| Formula | Symmetry | System | experiment | Method | Remark | Highest phonon wavenumber at q = 0 (without LO–TO splitting) [cm-1] |
|---|---|---|---|---|---|---|
| GaHf3C2 | P63/mmc | - | - | PET-MAD-S 1.6 (machine-learned potential) | without LO-TO splitting | 606 |
| CdNaTlS2 | P2/c | - | - | DFT (PBEsol) | without LO-TO splitting | 304 |
| FeCoYGe2 | I-4m2 | - | - | MACE-MPA-0 (machine-learned potential) | without LO-TO splitting | 276 |
| beta-indium monoselenide | P63/mmc | at 2 GPa | InSe (P63/mmc) at ambient pressure: highest zone-centre phonon 227 cm⁻¹ (micro-Raman at room temperature) | rev-vdW-DF2 | without LO-TO splitting | 229 |
| ZrVCu2Sn4 | P4mm | - | - | PET-OMat-S (machine-learned potential) | without LO-TO splitting | 194 |
| Mg2Ni3Y3N2 | R-3m | - | - | PET-OMat-S (machine-learned potential) | without LO-TO splitting | 544 |
| Ir3ZrGe2Si2 | Pm | - | - | MACE-MPA-0 (machine-learned potential) | without LO-TO splitting | 413 |
| Zn5Pd4Ru | P4/mmm | - | - | PET-MAD-S 1.6 (machine-learned potential) | without LO-TO splitting | 220 |